First-principles data

Formula	Space group	Case	experiment	Theory	Remark	Result
monoclinic Ga2Al2P3As	Cm	ε_[001] = +1.5%, uniaxial	-	GFN1-xTB (tight binding)	-	strain energy Es 1.523 meV/atom; applied uniaxial stress (σ > 0 for tension) 1.454 GPa
hexagonal SiSn	P63/mmc	-	-	DFT (PBEsol)	-	average volume per atom 21.9 Å³ per atom
hexagonal ScGa2AlO6	P-6m2	-	-	DFT (PBEsol)	-	E_form -2.46 eV/atom
Zn2SnGeO6	R3	+0.75% biaxial strain in the (0001) plane	-	rigid-ion Morse (force field)	-	average volume per atom 10.6 Å³ per atom
low quartz (SiO2)	-	-	SiO2 (P42/mnm): optical gap = 8.75 eV (single crystal, 290 K, optical absorption threshold)	r2SCAN meta-GGA	-	calculated minimum direct energy gap 6.770 eV
orthorhombic WCoSi	Pnma	-	-	LAK	doubtful: the average over energy may be far from the value at the Fermi level itself, and can even change the other way	density of states N(E) averaged over approximately EF ± 0.4 eV 0.605 states/eV per atom
rhombohedral HgCdSTe	R3m	-	-	Stillinger-Weber (force field)	-	frequency of the lowest Γ-point optical mode (negative values denote imaginary frequencies) 60.08 1/cm
A15 V3Ge	Pm-3n	-	formation enthalpy = -141.2 kJ/mol (cubic, 298 K)	optB88-vdW	doubtful: it includes the strain energy of another functional's geometry	E_form -0.26 eV/atom